Simulation summary

[rev-vdW-DF2] CdI2-type FeBr2: DOS within ~0.4 eV of EF = 0.909 states/eV per atom, largest atomic spin magnetic moment = 3.440 Bohr magnetons; vs measured: ordered moment = 3.9 μB (for Fe)
[DFT-r2SCAN] Ru5NiGe3Si3 in Imm2, uniaxial [010] strain of +1.6%: DOS within ~0.4 eV of EF = 0.396 states/eV per atom, strain energy Es = 1.760 meV/atom, σ (uniaxial, tension positive) = 2.685 GPa
[DFT-PBE] FeSb3 skutterudite: DOS within ~0.4 eV of EF = 0.736 states/eV per atom, spin polarization near EF = -68.87 %, largest atomic spin magnetic moment = 1.006 Bohr magnetons
[r2SCAN+rVV10] molybdenum rhenium telluride Mo3ReTe8 in Pmm2: DOS within ~0.4 eV of EF = 0.219 states/eV per atom
[vdW-DF-C09] Zn5Ge3O8 in Cm: DOS within ~0.4 eV of EF = 0.062 states/eV per atom
[DFT-PBE] intermetallic TiZn2 in P6_3/mmc, uniaxial [11-20] strain of -1.5%: DOS within ~0.4 eV of EF = 0.670 states/eV per atom, spin polarization near EF = -11.90 %, largest atomic spin magnetic moment = 0.892 Bohr magnetons, strain energy Es = 1.920 meV/atom, σ (uniaxial, tension positive) = -2.689 GPa
[DFT-PBE] titanium tungsten silicide Ti3WSi8 in Amm2, uniaxial [100] strain of +2%: DOS within ~0.4 eV of EF = 0.426 states/eV per atom, strain energy Es = 3.954 meV/atom, σ (uniaxial, tension positive) = 4.403 GPa
[DFT-r2SCAN] ruthenium silicide Ru2Si in Pnma: DOS within ~0.4 eV of EF = 0.719 states/eV per atom
[DFT-PBE] CrTiCN in Cm, [001]–[010] shear strain: +3.6%: DOS within ~0.4 eV of EF = 0.357 states/eV per atom, largest atomic spin magnetic moment = 1.691 Bohr magnetons
[DFT-PBEsol] tantalum niobium nitride Ta2NbN3 in P-3m1: DOS within ~0.4 eV of EF = 0.269 states/eV per atom, total-energy difference E − E(ordered P63/mmc) = 0.084 meV/atom
[DFT-PBE] titanium ruthenium oxide TiRu3O8 in P2/m: DOS within ~0.4 eV of EF = 0.610 states/eV per atom
[DFT-r2SCAN] intermetallic ScMn4Al8 in I4/mmm, uniaxial [100] strain of +1%: DOS within ~0.4 eV of EF = 0.564 states/eV per atom
[DFT-PBE] titanium platinum silicide TiPtSi2 in Pmmm: DOS within ~0.4 eV of EF = 0.559 states/eV per atom
[DFT-PBEsol] VO2(B): DOS within ~0.4 eV of EF = 0.428 states/eV per atom, spin polarization near EF = 86.86 %, largest atomic spin magnetic moment = 1.161 Bohr magnetons
[LAK] intermetallic TiWCo4 in R-3m: DOS within ~0.4 eV of EF = 0.922 states/eV per atom, spin polarization near EF = -19.50 %, largest atomic spin magnetic moment = 1.895 Bohr magnetons
[vdW-DF-cx] tantalum niobium carbide TaNbC2 in P-6: DOS within ~0.4 eV of EF = 0.519 states/eV per atom
[DFT-PBE] Cu2SSe in P-6m2, at a pressure of 3 GPa: DOS within ~0.4 eV of EF = 0.339 states/eV per atom
[DFT-r2SCAN] barium carbide BaC8 in Fddd: DOS within ~0.4 eV of EF = 0.177 states/eV per atom
[DFT-PBE] TaNbW2Se8 in P-6m2: DOS within ~0.4 eV of EF = 0.371 states/eV per atom
[vdW-DF-C09] Pt4S3Se3Te2 in Pm, +3% uniaxial strain along [100] (remark: doubtful): DOS within ~0.4 eV of EF = 0.261 states/eV per atom
[PBE+D3(BJ)] Hf2SSeTe2 in Cm: DOS within ~0.4 eV of EF = 0.202 states/eV per atom
[DFT-PBEsol] tantalum tungsten silicide TaW3Si8 in I4/mmm, uniaxial [001] strain of +1%: DOS within ~0.4 eV of EF = 0.233 states/eV per atom
[r2SCAN+SOC] tantalum aluminum carbide Ta4AlC3 in P6_3/mmc, ε_biax = +2.4% in the (0001) plane: DOS within ~0.4 eV of EF = 0.295 states/eV per atom
[DFT-PBE] RhCo3 in P-6m2: DOS within ~0.4 eV of EF = 1.117 states/eV per atom, largest atomic spin magnetic moment = 1.689 Bohr magnetons
[DFT-r2SCAN] ZrNb2N3 in P4/mmm: DOS within ~0.4 eV of EF = 0.445 states/eV per atom
[PBE+D3(BJ)] Ti4Se5Te3 in Pm, in the Mo4Se5Te3 lattice: DOS within ~0.4 eV of EF = 0.672 states/eV per atom
[PBE+U] hafnium niobium titanium oxide HfNbTi2O8 in Cmm2 (remark: doubtful): DOS within ~0.4 eV of EF = 0.239 states/eV per atom, spin polarization near EF = 56.24 %
[DFT-PBEsol] MnFe2Ni9 in Cmmm, at 3 GPa: DOS within ~0.4 eV of EF = 0.828 states/eV per atom, spin polarization near EF = -32.44 %, largest atomic spin magnetic moment = 3.197 Bohr magnetons
[rev-vdW-DF2] PdN6H12O4 in C2/m, ε_biax = +2.4% in the (001) plane: DOS within ~0.4 eV of EF = 0.243 states/eV per atom, strain energy Es = 0.357 meV/atom, mean in-plane stress (negative in compression) = 0.902 GPa
[DFT-r2SCAN] intermetallic Au2In3Sn in R3m: DOS within ~0.4 eV of EF = 0.323 states/eV per atom
[DFT-r2SCAN] Hf5ZrN6 in P-6m2, -3.6% biaxial strain in the (11-20) plane: DOS within ~0.4 eV of EF = 0.200 states/eV per atom
[DFT-PBEsol] intermetallic MoCu5 in P6_322 (remark: doubtful: the average over energy may be far from the value at the Fermi level itself, and can even change the other way): DOS within ~0.4 eV of EF = 0.766 states/eV per atom